First-principles data

According to PBEsol, a Na$_2$Li$_2$IrO$_4$(001) slab (No. 12) (12.0 Å thin film) has a maximum local spin moment of 0.516 μ_B. At the HSE06 level, KCrS2 (P-3m1) shows a maximum local spin moment of 3.096 μ_B. In experiments on KCrS2 (R-3m), the ordered moment is 3.04 μB (powder, for Cr, neutron diffraction). At the r2SCAN level, $\mathrm{V_{Li}}^{0}$ in LiBH$_4$ phase III (48-site supercell) shows a maximum local spin moment of 0.040 μ_B. At the HSE06 level, a L21 TaCo$_2$Ga(110) slab (4.2 Å thin film) shows a maximum local spin moment of 1.514 μ_B. At the vdW-DF-cx level, RhPt2ZnO6 (Cmmm) (remark: doubtful: the k-mesh, or the interpolation on it, may be too coarse) shows a maximum local spin moment of 0.197 μ_B. According to r2SCAN, the (10-10) surface of Cs2UI6 (P-3m1) (14.3 Å film) has a maximum local spin moment of 2.072 μ_B. According to PBEsol, a neutral Al vacancy (site 1 of 2) in AlGaN2 (P3m1) (32-atom cell) has a maximum local spin moment of 0.404 μ_B. According to r2SCAN, a (110) film of CrTi2Te4 (about 7 Å thick (on the ordered crystal's own axes), with S for the outermost Te) has a maximum local spin moment of 3.674 μ_B.